Computed values

Crystal, Space group, Case, Theory, Mean atomic volume [A^3/atom], expt.
BaCa3Pd6Cu2, "R3m, #160", -, r²SCAN+rVV10, 18.7, -
In2AlN3, "P3m1, #156", +1% axial strain in the [0001] direction, LDA, 13.6, -
RbBeAs, "P63/mmc, #194", -, HSE06, 24.4, -
Ti4GaSn, P-6m2, -, LDA, 16.2, -
CuFeBi, "P4/nmm, #129", -0.8% axial strain in the [001] direction, r2SCAN, 17.5, -
LaTa2Sn2, "I4/mmm, #139", -, PET-OMAD-S (machine-learned potential), 23.3, -
Bi3GaS3Te3, Pm, -1.2% biaxial strain in the (001) plane, r²SCAN+rVV10, 29.5, -
MgTa2O6, "C2/m, #12", -, PBEsol, 12.3, MgTa2O6 (P42/mnm): volume = 11.38 Å³/atom (diffraction)
Bi2TeO6, Cmce, at 9 GPa, r2SCAN, 12.5, -
Hg2ZnSb2, "P3m1, #156", -, r2SCAN, 26.1, -
cubic Laves phase ScNi2, -, -, HSEsol, 13.0, volume = 13.84 Å³/atom (diffraction)
Ge7Si4C3, "R3m, #160", "biaxial ε∥ = +1.6%, (0001) plane", PET-OMat-S (machine-learned potential), 18.0, -